DFT results

compound & symmetry & system & functional & remark & ω_max(Γ) [cm⁻¹] & observed \\
\hline
Sc2YN3 & I4/mmm, #139 & - & SevenNet-l3i5 (machine-learned potential) & without LO-TO splitting & 601 & - \\
ordered In0.5Ga0.5P0.5Sb0.5 & P3m1, #156 & (0001)-plane biaxial strain: -2% & PBE & without LO-TO splitting & 297 & - \\
tantalum carbide (TaC) & F-43m, #216 & applied [001]–[110] shear of +2.25% & PBEsol & without LO-TO splitting & 637 & - \\
ordered Cd0.5Zn0.5O & P3m1, #156 & (0001)-plane biaxial strain: +0.5% & MACE-MPA-0 (machine-learned potential) & without LO-TO splitting & 507 & - \\
ordered Ba0.5Sr0.5ZrO3 & R3m, #160 & - & LDA & without LO-TO splitting & 842 & - \\
antifluorite magnesium silicide & - & in the Mg2Ge lattice & PW91 & without LO-TO splitting & 261 & unstrained Mg2Si (Fm-3m): highest zone-centre phonon 266.9 cm⁻¹ (300 K, infrared-active TO mode) \\
ordered Ga0.2In0.8P0.8As0.2 & R3m, #160 & - & SevenNet-0 (machine-learned potential) & without LO-TO splitting & 332 & - \\
ordered Si0.5Ge0.25Sn0.25 & Pmm2, #25 & +3% (001) biaxial strain, out-of-plane dimension fixed & PET-MAD-S 1.6 (machine-learned potential) & without LO-TO splitting & 413 & - \\